Benchmark for C3H6O (P21/c)

Volume
- calculated, r2SCAN+D3(BJ): 8.16 Å³/atom
- calculated, r2SCAN+rVV10: 8.055 Å³/atom
- calculated, r2SCAN+D4: 8.295 Å³/atom
- calculated, rVV10: 8.144 Å³/atom
- expt.: 8.91 Å³/atom (100 K, diffraction)
- expt.: 8.06 Å³/atom (293 K, diffraction)